Simulation summary

## W2ZnCdO8 [P2], under biaxial strain of +1.6% in the (100) plane
PBE0 results
theoretical energy band gap: 4.98 eV

## Cd3SiO5 [P4/nmm]
mBJ results
theoretical energy band gap: 2.77 eV

## Nb2MgO6 [Cmmm]
optB88-vdW results
theoretical energy band gap: 2.13 eV
experimental value: Nb2MgO6 (Pbcn): optical gap 4.2 eV (single crystal, 15 K, optical absorption edge)

## Bi2InGaO6 [P-6m2]
HSE06@PBE results
theoretical energy band gap: 2.34 eV